DFT results

Task: estimate the DFT (PBE) result for half-Heusler TaIrSn.
Answer: V/N 20 Å3/atom

Task: estimate the hybrid DFT (HSE06) result for dipotassium dicarbonate in C2, #5.
Answer: calculated bandgap energy 6.8 eV

When Sn (α (gray tin)) is measured, the band gap is 0.0 eV.
Task: estimate the DFT (r2SCAN) result for elemental tin in P2/m, #10.
Answer: calculated bandgap energy 0.0 eV

Q: What does r2SCAN+U+rVV10 give for RbCrCl3 in C2/c, #15?
A: The heat of formation is -1.8 eV per atom.

Measurements on CoPd (Fm-3m) find a saturation moment per atom of 1.16 μB (extrapolated to 0 K and infinite field, magnetic induction).
Q: What does DFT (r2SCAN) give for CoPd in P-6m2?
A: The net magnetic moment μ is 1.1 μ_B/atom.

Q: What does DFT (PBE) give for europium(II) orthosilicate in P21/m, #11?
A: The heat of formation is -2.9 eV per atom.

Q: What does PBEsol+U+V give for Li5Ti3O8 in F222 (element: Ti)?
A: The average Hubbard interaction ⟨U⟩ by the linear-response (LR) method is 5.68 eV, the linear-response inter-site V averaged over the ligands is 1.10 eV and the d-projected weight at the valence-band maximum (VBM) within PBEsol+U+V is 73 %.

Task: estimate the G0W0 with the Bethe-Salpeter equation (from r2SCAN) result for B1 barium monoselenide.
Answer: energy of the lowest-lying direct excitonic state at the G₀W₀+BSE level 3.56 eV and calculated Eb of the optical-gap exciton 0.24 eV

Q: What does DFT (r2SCAN) give for GdPtCu3Be in P-6m2?
A: The net magnetic moment μ is 0.0 μ_B/atom.

Measurements on VO (Fm-3m) find a formation enthalpy of -440 kJ/mol (298 K).
Q: What does r2SCAN+U give for vanadium(II) oxide in R3m, #160?
A: The heat of formation is -2.0 eV per atom.

Q: What does DFT (PBE) give for CaMg2Al2N4 in P4/m, #83?
A: The V/N is 12 Å3/atom.

In experiments on CoCl2 (R-3m), the formation enthalpy is -313 kJ/mol, or -1.08 eV/atom (298 K, assessed thermochemical data).
Task: estimate the r2SCAN+rVV10 result for cobalt dichloride in I-42d, #122.
Answer: heat of formation -1.0 eV per atom